crystal & space group & system & method & remark & result & experiment \\
\hline
trigonal Sn2Ge5C & No. 156 & - & MACE-MPA-0 (machine-learned potential) & - & shear modulus (Hill average) 24.54 GPa; Young's modulus (Hill average) 64.02 GPa; elastic constant C11 87.32 GPa; elastic constant C12 36.56 GPa; elastic constant C13 33.55 GPa; elastic constant C33 110.5 GPa & - \\
wurtzite MgO & P63mc & -0.8% uniaxial strain along [1-100] & MACE-MPA-0+D3(BJ) (machine-learned potential) & - & volume 11.8 Å³ per atom & unstrained MgO (Fm-3m): volume 9.34 Å³/atom (300 K, diffraction) \\
rhombohedral ScCl3 & No. 148 & - & PET-OMat-S+D3(BJ) (machine-learned potential) & - & lowest optical phonon at the zone centre (negative if imaginary) 79.30 cm⁻¹ & - \\
In2CN & R-3m & - & rVV10 & - & density of states within about 0.2 eV of the Fermi level 0.365 states/eV per atom & - \\
monoclinic AlBN2 & No. 8 & - & PBE+D3(BJ) & - & lattice constant a 18.14 Å; lattice constant b 2.545 Å; lattice constant c 5.209 Å; density 2.751 g/cm³; mean distance to the nearest neighbour 1.622 Å; β of the conventional cell 97.73 ° & - \\
matlockite-type BaFCl & No. 129 & - & LDA & - & electron effective mass 0.51 electron masses & - \\
monoclinic Al5BP6 & No. 8 & - & r2SCAN & - & hole mass (harmonic mean over directions) 0.353 m_e & - \\
rhombohedral Bi2RuFeO6 & No. 146 & - & SevenNet-0 (machine-learned potential) & without LO-TO splitting & highest zone-center phonon 508 cm⁻¹ & - \\
orthorhombic LaAu & No. 63 & biaxially strained by -1% in the (001) plane & PBEsol & - & density of states within about 0.2 eV of the Fermi level 0.714 states/eV per atom; mean Fermi velocity 4.372 10⁵ m/s; energy relative to the unstrained cell 1.243 meV/atom; mean in-plane stress, positive in tension -0.820 GPa & - \\
monoclinic Cd2Hg2S2TeSe & No. 6 & +0.8% strain applied along the [001] axis & MACE-MPA-0+D3(BJ) (machine-learned potential) & - & energy relative to the unstrained cell 0.188 meV/atom; uniaxial stress, positive in tension 0.261 GPa & - \\
Na2Zr3Cl8 & R3m & - & PET-MAD-S 1.6 (machine-learned potential) & - & volume 23.9 Å³ per atom & - \\
tetragonal ZrOS & No. 119 & - & PBEsol & - & formation energy -1.99 eV per atom & - \\
HfZrO4 & P-4m2 & - & GW (G0W0 from PBE) & - & calculated band gap 5.86 eV & - \\
calcite-type GaBO3 & - & biaxially strained by +2.4% in the (0001) plane & PBEsol & - & mean in-plane stress, positive in tension 11.15 GPa & - \\
In2TeSe & - & freestanding sheet, uniaxially strained in-plane by +2%, normal to a shortest lattice vector, remaining dimensions unchanged & PBEsol & without LO-TO splitting & highest zone-center phonon 209 cm⁻¹ & - \\
rhombohedral Al4C3 & - & +2% strain applied along the [0001] axis & PBEsol & - & lowest optical phonon at the zone centre (negative if imaginary) 166.8 cm⁻¹ & - \\
rhombohedral TiCuAl2 & No. 160 & - & SCAN & - & density of states within about 0.2 eV of the Fermi level 0.547 states/eV per atom & - \\
tetragonal InYAl2N4 & No. 111 & - & PBE & - & bulk modulus 144 GPa & - \\
trigonal In2BNAs2 & No. 156 & - & PET-MAD-S 1.6 (machine-learned potential) & without LO-TO splitting & highest zone-center phonon 953 cm⁻¹ & - \\
hexagonal BaCd2Cr6O12 & No. 174 & - & r2SCAN & - & magnetic moment 0.86 μB per atom & - \\
trigonal BiGe2SbTe5 & No. 156 & - & LDA & doubtful: the gap is so narrow that the bands may be inverted & hole mass (harmonic mean over directions) 0.028 m_e & - \\
tetragonal Cd2ZnS2Se & No. 119 & - & PBE0@PBE & - & calculated smallest direct gap 2.721 eV & - \\
tetragonal ZrSi4GeN8 & No. 82 & biaxially strained by -0.8% in the (001) plane & PBE & - & volume 10.9 Å³ per atom & - \\
orthorhombic tridymite (SiO2) & No. 20 & biaxially strained by +2% in the (001) plane, cell otherwise fixed & PBE & - & electron effective mass 0.55 electron masses & SiO2 (amorphous): electron mass 0.5 m_e (film, tunnelling effective mass, thermally grown thin oxide, Fowler-Nordheim tunnelling) \\
tetragonal K2OsCl5Br & No. 107 & biaxially strained by -1.5% in the (001) plane & SevenNet-l3i5 (machine-learned potential) & - & energy relative to the unstrained cell 0.501 meV/atom; mean in-plane stress, positive in tension -0.194 GPa & - \\
Mn2Sb2Te5 & P-3m1 & - & LDA & doubtful: it includes the strain energy of another functional's geometry & formation energy -0.02 eV per atom & - \\
rhombohedral FeMnSSe & No. 160 & biaxially strained by +2.4% in the (10-10) plane & PBEsol & doubtful & density of states within about 0.2 eV of the Fermi level 0.488 states/eV per atom; spin polarisation near the Fermi level 53.19 % & - \\
hexagonal La2AlAs3 & No. 187 & lattice fixed to that of Y2AlAs3 & PBEsol & - & density of states within about 0.2 eV of the Fermi level 0.602 states/eV per atom & - \\
hexagonal BN & No. 194 & - & rVV10 & doubtful & hole mass (harmonic mean over directions) 0.968 m_e & - \\
trigonal SbBN2 & No. 164 & +4.5% strain applied along the [0001] axis & LDA & doubtful & electron effective mass 0.55 electron masses & - \\
monoclinic Pb4NF4Cl & No. 8 & - & LDA & doubtful & hole mass (harmonic mean over directions) 3.228 m_e & - \\
orthorhombic MgSn2O4 & No. 74 & - & r2SCAN & doubtful: it includes the strain energy of another functional's geometry & formation energy -1.96 eV per atom & - \\